First-principles data

Task: estimate the r²SCAN result for Ag2PdSn [Pm] ([001] axis strained uniaxially by -3%).
Answer: average DOS within approximately ±0.2 eV of the Fermi level 0.324 states/eV per atom

Q: What does AM05 give for Hf2ZrO6 [P-3m1] (remark: doubtful: it includes the strain energy of another functional's geometry)?
A: The enthalpy of formation is -3.52 eV/atom.

Q: What does LDA+U give for an isolated sheet of HgSnBr6?
A: The ionization energy is 7.02 eV.

Q: What does PBE give for an isolated sheet of HfTiS6 (both in-plane lattice constants changed by +2%)?
A: The calculated minimum direct band gap is 0.654 eV.

Q: What does rev-vdW-DF2 give for TaMoSn2S8 [Pmm2] (remark: doubtful: it relaxed to a cell whose proportions differ from the given one's by over 8%; without LO-TO splitting)?
A: The highest-frequency Γ mode without LO–TO splitting is 368 cm-1.

Task: estimate the rev-vdW-DF2 result for Cd2SeTe [C2/m].
Answer: mean atomic volume 27.8 Å^3/atom

Q: What does PBEsol give for CoGa3 [P42/mnm]?
A: The mean atomic volume is 15.3 Å^3/atom.
In experiments on CoGa3 (P42/mnm), the volume is 15.33 Å³/atom (diffraction).

Task: estimate the PBE result for Pt3PdGe4 [Pm].
Answer: mean atomic volume 16.8 Å^3/atom